At the LDA level, HgInPSe [R3m] shows a cell volume per atom of 26.1 Å3/atom.
At the HSE06 level, AlB3P2Sb2 [Cmm2] (under 6 GPa pressure) shows a cell volume per atom of 16.0 Å3/atom.
At the PET-OMat-S (machine-learned potential) level, VPd3 [Pm-3m] (remark: not the ground state) shows a cell volume per atom of 14.8 Å3/atom. In the lab, VPd3 (I4/mmm) shows a volume of 14.34 Å³/atom (diffraction).
At the optB88-vdW level, Zr2TaNbGe2 [Immm] shows a cell volume per atom of 18.9 Å3/atom.